{"formula": "spinel MgSc₂Se₄", "xc": "r2SCAN", "theoretical electronic band gap [eV]": 1.52, "experiment": "band gap 2.3 eV (powder, optical absorption)"}
{"formula": "ScPt4Al", "sg": "Pmn21", "xc": "r2SCAN", "theoretical electronic band gap [eV]": 0.00}
{"formula": "ZrTiO3", "sg": "Ibca", "xc": "r²SCAN+U", "theoretical electronic band gap [eV]": 0.92}
{"formula": "Cu₂HfNb", "sg": "P1̄", "xc": "r2SCAN", "theoretical electronic band gap [eV]": 0.00}
{"formula": "CoGe₂Ni₂", "sg": "C2/m", "xc": "r2SCAN", "theoretical electronic band gap [eV]": 0.00}
{"formula": "Y2Sc4Rh3B6", "sg": "P6/mmm", "xc": "r2SCAN", "theoretical electronic band gap [eV]": 0.00}
{"formula": "Fe₇O₁₂Si", "sg": "Fdd2", "xc": "r²SCAN+U", "theoretical electronic band gap [eV]": 0.84}
{"formula": "Se₅Ti", "sg": "Cmcm", "xc": "HSE06", "theoretical electronic band gap [eV]": 0.00}
{"formula": "beta-O₃Te", "xc": "r²SCANh", "theoretical electronic band gap [eV]": 2.91, "experiment": "band gap 3.25 eV (VF3-type rhombohedral (phase I, beta-O3Te), powder)"}
{"formula": "Cs₄InLiSn₃", "sg": "P1̄", "xc": "r2SCAN", "theoretical electronic band gap [eV]": 0.92}
{"formula": "Ba2TiGe2O8", "sg": "P4bm", "xc": "HSE06", "theoretical electronic band gap [eV]": 5.57}
{"formula": "Cu₄O₈Ti₃", "sg": "P2/m", "xc": "r2SCAN", "theoretical electronic band gap [eV]": 0.17}
{"formula": "AuBaGaSe₃", "sg": "P4cc", "xc": "r2SCAN", "theoretical electronic band gap [eV]": 1.71}
{"formula": "Cs₂FeSe₄V", "sg": "P4₂22", "xc": "r²SCAN+rVV10", "theoretical electronic band gap [eV]": 0.74}
{"formula": "Sn", "sg": "I4/mmm", "case": "no spin", "xc": "r²SCAN+rVV10", "theoretical electronic band gap [eV]": 0.00, "experiment": "Sn (Fd-3m): band gap 0 eV (at an unstated temperature)"}
{"formula": "B₆GaTi₄", "sg": "Cmmm", "xc": "PBEsol", "theoretical electronic band gap [eV]": 0.00}